Computed values

formula; space group; system; theory; remark; result; measured
Al6P5As; P-4m2; at 4 GPa; DFT (PBEsol); doubtful; static dielectric constant 10.5; -
tetragonal Sr2TiPbO6; #123; at 2.5 GPa; DFT (PBEsol); -; theoretical band gap 1.48 eV; -
trigonal WNbS3Te; #156; -; PBE+D3(BJ); doubtful; volume 19.3 Å³/atom; -
AuCuSn2; Imm2; +3% biaxial strain in the (100) plane, other dimensions held; DFT (PBE); -; "density of states within about 0.2 eV of the Fermi level 0.369 states/eV per atom; energy relative to the unstrained cell 17.44 meV/atom; mean in-plane stress, positive in tension 4.166 GPa"; -
monoclinic NaSc2AuO4; #12; -; WC; doubtful; hole mass (harmonic mean over directions) 0.649 m_e; -
monoclinic H4MnO2Br2; #12; +3% uniaxial strain along [010]; DFT (PBEsol); not the ground state; theoretical band gap 1.51 eV; -
rhombohedral ordered CdS0.5Te0.5; #160; -; SevenNet-l3i5 (machine-learned potential); -; volume 31.0 Å³/atom; -
L12 LuAl3; -; on the lattice of LuGa3; PET-OMAD-S (machine-learned potential); -; "shear modulus (Hill average) 56.79 GPa; Young's modulus (Hill average) 136.1 GPa; elastic constant C11 137.1 GPa; elastic constant C12 44.26 GPa; elastic constant C44 64.97 GPa; Poisson's ratio (Hill average) 0.198"; -
rhombohedral La2Au4AgPb; #166; -; PW91; -; density of states within about 0.2 eV of the Fermi level 0.380 states/eV per atom; -
monoclinic elemental selenium; #12; at 2 GPa; PBE+D3; doubtful; density of states within about 0.2 eV of the Fermi level 0.269 states/eV per atom; -
tetragonal Au2ZnO4; #141; -; MACE-MPA-0 (machine-learned potential); -; formation energy -0.53 eV/atom; -
tetragonal CuGa5Se8; #111; -; DFT (PBEsol); -; volume 23.1 Å³/atom; -
orthorhombic ordered Hf0.5Zr0.5O2; #65; -; DFT (PBE); doubtful: it includes the strain energy of another functional's geometry; energy relative to the R-3m structure -45.54 meV/atom; -
V3Se4; C2/m; spins alternating (010) planes; DFT (PBEsol); -; magnetic moment 0.00 μB/atom; -
tetragonal ordered In0.5Al0.5P; #115; +0.8% biaxial strain in the (001) plane; GFN1-xTB (tight binding); -; volume 23.9 Å³/atom; -
trigonal Cd2ZnSeTe2; #156; -0.75% biaxial strain in the (0001) plane; DFT (PBEsol); -; "lattice constant a 4.361 Å; lattice constant c 10.86 Å; density 5.798 g/cm³; mean distance to the nearest neighbour 2.634 Å; shortest distance from Zn to its first shell of neighbours 2.622 Å; longest distance from Zn to its first shell of neighbours 2.651 Å"; -
Al3PAsSb; Imm2; -; DFT (PBE); -; formation energy -0.38 eV/atom; -
rhombohedral Li2SbNbO6; #148; -; DFT (PBEsol); without LO-TO splitting; highest zone-center phonon 823 cm-1; -
cubic strontium titanium trioxide; -; -1.5% uniaxial strain along [111]; PW91; -; theoretical band gap 1.77 eV; unstrained SrTiO3 (Pm-3m): band gap = 3.2 eV (powder, photoelectrochemical photocurrent spectrum)
NaTl-type lithium aluminide; -; -; DFT-LDA; -; "density of states within about 0.2 eV of the Fermi level 0.178 states/eV per atom; mean Fermi velocity 5.361 10⁵ m/s"; -
NiSi; Pmmn; +2.4% uniaxial strain along [010]; DFT (PBE); -; "density of states within about 0.2 eV of the Fermi level 0.289 states/eV per atom; mean Fermi velocity 5.701 10⁵ m/s; energy relative to the unstrained cell 1.191 meV/atom; uniaxial stress, positive in tension 1.663 GPa"; -
orthorhombic Zr3TaSi8; #21; -; MS2; -; theoretical band gap 0.00 eV; -
hexagonal lithium aluminium oxide; #194; -; DFT (PBE); -; theoretical band gap 3.92 eV; -
InGaAl2S6; R3; -; DFT (PBEsol); -; formation energy -0.82 eV/atom; -
VReS4; -; atomically thin sheet, -2% biaxial strain in its plane; DFT (PBEsol); -; "energy relative to the unstrained cell 12.80 meV/atom; mean in-plane stress, positive in tension -3.649 N/m"; -
orthorhombic ordered Si0.5Ge0.5; #51; -; GFN1-xTB (tight binding); -; bulk modulus 77 GPa; -
orthorhombic ordered CdSe0.5S0.5; #31; +1.5% biaxial strain in the (001) plane; r2SCAN meta-GGA; -; theoretical smallest direct gap 1.178 eV; -
Pt5Ga3; Cmmm; at 15 GPa; DFT (PBE); -; "longest distance from Pt to its first shell of neighbours 3.102 Å; change in volume -6.422 %"; -
tetragonal Pb2TiSnO6; #107; -; revPBE; -; electron effective mass 0.33 m_e; -
trigonal Sn3ZrS4Se4; #164; on the lattice of Sn3GeS4Se4; vdW-DF; -; electron effective mass 0.49 m_e; -
orthorhombic RuFeCS; #31; -; DFT (PBEsol); -; magnetic moment 0.16 μB/atom; -
trigonal ZrWSSe3; #156; -; PBE+D3(BJ); -; volume 21.2 Å³/atom; -